LiGd3Ag4 (Im-3m) / LAK / electron spin polarization in an energy window around E_F: 24.79 % / maximum spin magnetic moment on a single atom: 7.051 Bohr magnetons
InTe (R3m), nanosheet, 1-layer-thick film / PBEsol+D3(BJ) / calculated minimum vertical band gap: 1.955 eV [experiment: InTe (P63/mmc): band gap = 2.1 eV (film, 1 layer, scanning tunnelling spectroscopy)]
GaAlN2 (Pmn21), (100) surface, 9.4 Å film / HSE06@PBE / calculated energy gap: 3.75 eV
BiSb3Se3Te3 (Cm), nanosheet, 2L / r²SCAN (remark: doubtful) / CBM depth below vacuum: 4.85 eV
VTiSi4 (P21/m), Zn-for-Si substitution (site 3 of 4), doped with 12.5% zinc / r²SCAN / electronic density of states near the Fermi level (within about 0.4 eV): 0.319 states/eV per atom
Sn2TiSe6 (P-3m1), In-for-Sn substitution, 1 out of 8 / LDA (remark: doubtful: it includes the strain energy of another functional's geometry) / ΔE_sub: 0.11 eV
AlAu (P21/m) / PBE / formation energy: -0.41 eV per atom [experiment: AlAu (β): formation enthalpy = -77.4 kJ/mol]
zinc-blende ZnS, (1 1 0) facet, 7.7 Å thick / HSE06@PBE / calculated minimum vertical band gap: 3.635 eV [experiment: bulk ZnS (β, F-43m): band gap = 3.6 eV (0 K)]
ordered Sn0.25Si0.75O2 (Immm), Ag-for-Si substitution (6-fold site), 1 out of 12 / PBE / ΔE_sub: 9.37 eV
FeNi2 (I4/mmm), (001) surface, 5.3 Å film / PBE / surface energy σ: 2.11 J/m2
Hg2CdSe3 (P3m1), (11-20) facet, 8.7 Å thick / PBE (remark: doubtful: it includes the strain energy of another functional's geometry) / surface energy σ: 0.16 J/m2
CuNi4Co3 (P3m1) / PBEsol / electronic density of states near the Fermi level (within about 0.4 eV): 1.131 states/eV per atom / electron spin polarization in an energy window around E_F: -66.65 % / maximum spin magnetic moment on a single atom: 1.684 Bohr magnetons
ordered WSi1.5Ge0.5 (Amm2), neutral Si-on-W antisite (next to 2 Ge and 8 Si), cell size N_atoms = 36 / r²SCAN / average outward breathing displacement of the defect's nearest neighbours: 0.032 angstrom / maximum change in position of a host atom: 0.064 angstrom
KF, slab model of the (110) surface, approximately 11 Å thick, with Ag on the outermost K sites / PBEsol / ionization energy: 6.33 eV
MoHfC (P3m1) / PET-OMat-S (machine-learned potential) / formation energy: -0.46 eV per atom
wurtzite GaP, (11-20) facet, 3.8 Å thick / HSE06@PBE / calculated minimum vertical band gap: 2.765 eV [experiment: GaP (wurtzite, P63mc): band gap = 2.13 eV (nanostructure, 4 K)]
Sn2Ge3Si7 (P3m1) / r²SCAN / electronic density of states near the Fermi level (within about 0.4 eV): 0.080 states/eV per atom
Al4PAs3 (Pmm2), neutral Al-on-P antisite, under -2.4% of biaxial strain in the (001) plane, 32-atom cell / LDA / maximum spin magnetic moment on a single atom: 0.000 Bohr magnetons
clinopyroxene MgGeO3 (C2/c), (0 0 1) facet, 10.3 Å thick / vdW-DF (remark: doubtful: it includes the strain energy of another functional's geometry) / surface energy σ: 1.31 J/m2
Al2Ga (C2/c) / PBEsol / electronic density of states near the Fermi level (within about 0.4 eV): 0.415 states/eV per atom
Pt4Ru (I4/mmm), (1 1 0) facet, 7.8 Å thick / PBEsol / calculated energy gap: 0.00 eV
In2Sb2Se3Te3 (Cm), nanosheet, 2L / PBE+D3(BJ) / cleavage energy: 0.41 J/m2
Au, (111) film, about 12 Å thick / LDA / electronic density of states near the Fermi level (within about 0.2 eV): 0.304 states/eV per atom
Sr2ZrSnO6 (I4/m) / r²SCAN / calculated energy gap: 4.80 eV